Simulation summary

With DFT-PBE, we obtain for a (010) slab of Pb3Se2Te [#12] (13.4 Å film) a VBM depth below vacuum of 4.72 eV. Calculations on the point defect S_As in GaAlPAs [#156] (1 in 9) with DFT-r2SCAN yield an a-axis lattice constant of 3.916 Å, a lattice parameter c of 6.473 Å, an average of the 4 shortest interatomic distances from the doping site of 2.449 Å and a lattice volume change on a per-atom basis of -0.339 %. Calculations on a 2D sheet of rucklidgeite (PbBi2Te4) (2 layers) with r2SCAN+rVV10 yield a mean nearest-neighbor separation of 3.127 Å, a thickness between the outermost atoms of 25.59 Å and a mean interlayer distance of 14.29 Å. With PBE+D4, we obtain for a (110) slab of CsCl-type RbI (9.2 Å film) a CBM depth below vacuum of 1.74 eV. In the lab, RbI (Fm-3m) shows an electron affinity of 1.2 eV. With r2SCAN+D4, we obtain for the point defect Ag_Au in Au [#225] (1 in 27) (remark: doubtful: it includes the strain energy of another functional's geometry) a substitution energy E_sub of -0.25 eV. With DFT-PBEsol, we obtain for ordered Sn0.5Si0.125Ge0.375 [#156] (under +3% of biaxial strain in the (0001) plane (on the ordered crystal's own axes)) an electronic density of states near the Fermi level (within about 0.4 eV) of 0.140 states/eV per atom. With DFT-PBE, we obtain for NaLiZrMoO6 [R3] an electron effective mass m* of 1.62 m₀. With DFT-PBEsol, we obtain for AgCrSe2 [R3m] a net magnetic moment μ of 0.75 μB per atom. When AgCrSe2 (R3m) is measured, the saturation moment per atom is 0.7 μB (hexagonal delafossite-type, polar R3m, single crystal, in a saturating field, pulsed-field magnetization). Calculations on a (010) slab of MgSn2O3 [#11] (8.0 Å film) with PBE0@PBE yield a CBM depth below vacuum of 2.50 eV. Calculations on the neutral point defect V_Cu in L12 Au3Cu (32-atom cell, Au-rich) with PBE+D4 (remark: doubtful: it includes the strain energy of another functional's geometry) yield a formation energy of 0.59 eV. With DFT-PBE, we obtain for a (10-10) slab of wurtzite BN (4.4 Å film) a γ_surf of -0.41 J/m2. With DFT-r2SCAN, we obtain for a 2D sheet of SiP (remark: doubtful: it includes the strain energy of another functional's geometry) a formation energy per atom of -0.17 eV/atom. Calculations on ordered InSe0.5S0.5 [#31] with MS2 yield a calculated energy band gap of 0.83 eV. With AM05, we obtain for the neutral point defect H_i in ordered AlP0.5As0.5 [#156] (48-atom cell, from the pure elements) (remark: doubtful: it includes the strain energy of another functional's geometry) a formation energy of 1.89 eV. With DFT-PBEsol, we obtain for Zr2MoWTe16 [#97] an atomic volume of 28.9 Å³ per atom. With DFT-PBE, we obtain for RuCoAl4 [#139] an atomic volume of 16.1 Å³ per atom.